{"compound": "Al3 In2 N1 P4", "space_group": "R3m", "method": "PET-MAD-S 1.6 (machine-learned potential)", "formation energy per atom [eV/atom]": -0.47}
{"compound": "Cd1 Cl1 Hg1 P1", "space_group": "P3m1", "method": "PBE", "formation energy per atom [eV/atom]": -0.26}
{"compound": "intermetallic Fe₂PtPd", "space_group": "Pmmm", "method": "PBEsol", "formation energy per atom [eV/atom]": -0.12}
{"compound": "bismuth scandium oxide (BiScO₃)", "space_group": "R3c", "method": "PBE", "formation energy per atom [eV/atom]": -2.37}
{"compound": "Ta5B6", "space_group": "Cmmm", "method": "PBEsol", "formation energy per atom [eV/atom]": -0.85}
{"compound": "C2 Cr4 P1 Pd1", "space_group": "I4/mcm", "method": "PBE", "formation energy per atom [eV/atom]": 0.16}
{"compound": "intermetallic NbRh", "space_group": "P4/mmm", "method": "optB88-vdW", "formation energy per atom [eV/atom]": -0.42}
{"compound": "hafnium tin oxide (Hf₃SnO₈)", "space_group": "P4̄m2", "method": "PBE", "remark": "doubtful: it includes the strain energy of another functional's geometry", "formation energy per atom [eV/atom]": -3.00}
{"compound": "ordered In₀.₆Ga₀.₄P₀.₆As₀.₄", "space_group": "Imm2", "method": "PET-OMAD-S (machine-learned potential)", "formation energy per atom [eV/atom]": -0.24}
{"compound": "pyrite-type ZnSe₂", "method": "PBE", "remark": "doubtful: it includes the strain energy of another functional's geometry", "formation energy per atom [eV/atom]": -0.32}
{"compound": "Ga2 I1 N1", "space_group": "P6̄m2", "method": "SCAN", "remark": "doubtful: it includes the strain energy of another functional's geometry", "formation energy per atom [eV/atom]": 0.05}
{"compound": "lead niobium zirconium oxide (Pb₂NbZrO₆)", "space_group": "P4/mmm", "method": "r2SCAN", "formation energy per atom [eV/atom]": -2.40}
{"compound": "ScBN2", "space_group": "C2/m", "method": "PET-OMAD-S (machine-learned potential)", "remark": "doubtful: it includes the strain energy of another functional's geometry", "formation energy per atom [eV/atom]": -1.23}
{"compound": "hafnium zirconium titanium nitride (Hf₂Zr₃TiN₆)", "space_group": "P3m1", "method": "PBEsol", "formation energy per atom [eV/atom]": -1.96}
{"compound": "willemite-II Si3N4", "space_group": "I-43d", "method": "PET-OMAD-S (machine-learned potential)", "formation energy per atom [eV/atom]": -1.17, "lab value": "Si3N4 (P63): formation enthalpy -828 kJ/mol (powder, 298.15 K, fluorine combustion calorimetry)"}
{"compound": "FeSe2", "space_group": "P-3m1", "method": "PET-OMat-S (machine-learned potential)", "remark": "not the ground state; doubtful: it includes the strain energy of another functional's geometry", "formation energy per atom [eV/atom]": -0.22, "lab value": "FeSe2 (Pnnm): formation enthalpy -108.7 kJ/mol (298 K)"}
{"compound": "barium indium silicide (BaIn₄Si₃)", "space_group": "P4/mmm", "method": "PET-MAD-S 1.6 (machine-learned potential)", "remark": "doubtful: it relaxed to a cell whose proportions differ from the given one's by over 8%", "formation energy per atom [eV/atom]": 0.00}
{"compound": "strontium lead zirconium oxide (SrPbZr₂O₆)", "space_group": "P4/mmm", "method": "r2SCAN", "remark": "doubtful: it includes the strain energy of another functional's geometry", "formation energy per atom [eV/atom]": -3.16}
{"compound": "gamma-TiFeH₂", "space_group": "Cmmm", "system": "relaxed from Cmmm", "method": "MACE-MPA-0 (machine-learned potential)", "formation energy per atom [eV/atom]": -0.33}
{"compound": "lanthanum iron silicide (LaFe₃Si₂)", "space_group": "P6/mmm", "system": "moments aligned ferromagnetically", "method": "LDA", "remark": "doubtful: it includes the strain energy of another functional's geometry", "formation energy per atom [eV/atom]": -0.48}
{"compound": "intermetallic CoPd", "space_group": "P6̄m2", "method": "r2SCAN+rVV10", "formation energy per atom [eV/atom]": 0.09}
{"compound": "ordered Mg₀.₇₅Zn₀.₂₅O", "space_group": "P4/mmm", "method": "MACE-MPA-0 (machine-learned potential)", "formation energy per atom [eV/atom]": -2.48}
{"compound": "Bi2 S1 Se2", "system": "2D form", "method": "r2SCAN", "remark": "doubtful: it includes the strain energy of another functional's geometry", "formation energy per atom [eV/atom]": -0.42}
{"compound": "C2 Mo1 Si1 Ti2", "space_group": "P6̄m2", "method": "LAK", "remark": "doubtful: it includes the strain energy of another functional's geometry", "formation energy per atom [eV/atom]": -0.63}
{"compound": "Pt2Pd2GeSi3", "space_group": "Pm", "method": "PBEsol", "remark": "doubtful: it includes the strain energy of another functional's geometry", "formation energy per atom [eV/atom]": -0.62}
{"compound": "chalcopyrite CuInSe₂", "method": "PBEsol", "remark": "doubtful: it includes the strain energy of another functional's geometry", "formation energy per atom [eV/atom]": -0.37, "lab value": "formation enthalpy -200 kJ/mol"}
{"compound": "Ge2 Pd2 Pt3 Si3", "space_group": "Cmmm", "method": "AM05", "remark": "doubtful: it includes the strain energy of another functional's geometry", "formation energy per atom [eV/atom]": -0.31}
{"compound": "Br1 Co2 N1", "space_group": "P3m1", "method": "PBE", "remark": "doubtful", "formation energy per atom [eV/atom]": 0.20}
{"compound": "AsGaAlSb3", "space_group": "Imm2", "method": "SCAN", "remark": "doubtful: it includes the strain energy of another functional's geometry", "formation energy per atom [eV/atom]": 0.07}
{"compound": "vanadium tantalum niobium nitride (VTaNb₂N₄)", "space_group": "P3m1", "system": "P3m1 configuration, 14% heteroatomic pairs", "method": "LAK", "remark": "doubtful: it includes the strain energy of another functional's geometry", "formation energy per atom [eV/atom]": -1.15}
{"compound": "C2 Si1 W1", "space_group": "R3m", "method": "PET-OMat-S (machine-learned potential)", "formation energy per atom [eV/atom]": 0.27}
{"compound": "strontium aluminum titanium oxide (SrAl₂TiO₆)", "space_group": "P4/mmm", "method": "r2SCAN", "formation energy per atom [eV/atom]": -2.94}